Crystal; Space group; Case; Functional; Remark; Highest zone-center phonon [cm⁻¹]; experiment
Fe₂CdSi; P4/mmm, No. 123; -; DFT (r2SCAN); "doubtful: it relaxed to a cell whose proportions differ from the given one's by over 8%; without LO-TO splitting"; 311; -
MgCoMn₂B; P4/mmm, No. 123; -; DFT-PBEsol; without LO-TO splitting; 723; -
Pb₃SeTe₂; P3̄m1, No. 164; -; PET-OMat-S (machine-learned potential); without LO-TO splitting; 125; -
carbon dioxide; P4₂/mnm, No. 136; under 1 GPa pressure; r²SCAN+rVV10; without LO-TO splitting; 2367; CO2 (alpha-CO2 (cubic), Pa-3): highest zone-centre phonon 2344 cm⁻¹ (film, 65 K, infrared transmission spectroscopy)
ordered Hg₀.₄Cd₀.₆S₀.₆Te₀.₄; R3m, No. 160; -; PET-OMAD-S (machine-learned potential); without LO-TO splitting; 284; -
MnFeCoPt; I4̄m2, No. 119; -; SevenNet-l3i5 (machine-learned potential); "not the ground state; doubtful: it relaxed to a cell whose proportions differ from the given one's by over 8%; without LO-TO splitting"; 241; -
C15H7Cl2N4O2; P21/c; -; PET-MAD-S 1.6+D3(BJ) (machine-learned potential); without LO-TO splitting; 3224; -
W₃Ag₂Ni; P4/mmm, No. 123; -; PET-OMat-S (machine-learned potential); without LO-TO splitting; 203; -
RbFeO₆I; P312, No. 149; -; MACE-MPA-0 (machine-learned potential); without LO-TO splitting; 622; -
CsS₃Cl; R3m, No. 160; -; AM05; without LO-TO splitting; 503; -
Pt₂SnSi₂; P6₃/mmc, No. 194; -; MACE-MPA-0 (machine-learned potential); without LO-TO splitting; 314; -
hexagonal lanthanum oxysulfide; -; biaxially strained by +4.5% in the (0001) plane; MACE-MPA-0 (machine-learned potential); without LO-TO splitting; 407; -
In₃AlGa₂P₃Sb₃; P31m, No. 157; -; PET-MAD-S 1.6 (machine-learned potential); without LO-TO splitting; 403; -
ordered Ge₀.₈Sn₀.₂S₀.₂Te₀.₄Se₀.₄; C2/m, No. 12; -; SevenNet-0 (machine-learned potential); without LO-TO splitting; 153; -
RbScTe₂; R3̄m, No. 166; -; hybrid DFT (HSE06); without LO-TO splitting; 243; -
CsOsBr₆; R3̄m, No. 166; -; DFT-PBEsol; without LO-TO splitting; 227; -